Calculated properties

According to r²SCAN+rVV10, GaInTe2 [P6_3mc, no. 186] (remark: without LO-TO splitting) has a highest optical phonon frequency at Γ of 250 1/cm.
Experimentally, Sn (diamond cubic (alpha-Sn), Fd-3m) has a highest zone-centre phonon of 198 cm⁻¹ (film, 300 K, Raman spectroscopy). According to PET-OMAD-S (machine-learned potential), alpha-Sn [Fd-3m] (+1.6% uniaxial strain along [001], other dimensions held) (remark: without LO-TO splitting) has a highest optical phonon frequency at Γ of 180 1/cm.
In experiments on unstrained SrC2 (I4/mmm), the highest zone-centre phonon is 1852 cm⁻¹ (Raman). At the DFT-PBE level, tetragonal SrC2 [I4/mmm, no. 139] (+3% uniaxial strain along [001], other dimensions held) (remark: without LO-TO splitting) shows a highest optical phonon frequency at Γ of 1840 1/cm.
According to DFT-PBEsol, HfSnO4 [Cmmm, no. 65] (remark: without LO-TO splitting) has a highest optical phonon frequency at Γ of 762 1/cm.
According to SevenNet-0+D3(BJ) (machine-learned potential), Zr2BaO5 [C2/m, no. 12] (remark: without LO-TO splitting) has a highest optical phonon frequency at Γ of 772 1/cm.
At the PET-OMat-S (machine-learned potential) level, In3Mg [Pm-3m, no. 221] (remark: without LO-TO splitting) shows a highest optical phonon frequency at Γ of 151 1/cm.
According to PET-OMat-S (machine-learned potential), RuMgP2 [R3m, no. 160] (remark: without LO-TO splitting) has a highest optical phonon frequency at Γ of 402 1/cm.
At the DFT-PBE level, GaInN2 [P3m1, no. 156] (at 6 GPa) (remark: without LO-TO splitting) shows a highest optical phonon frequency at Γ of 657 1/cm.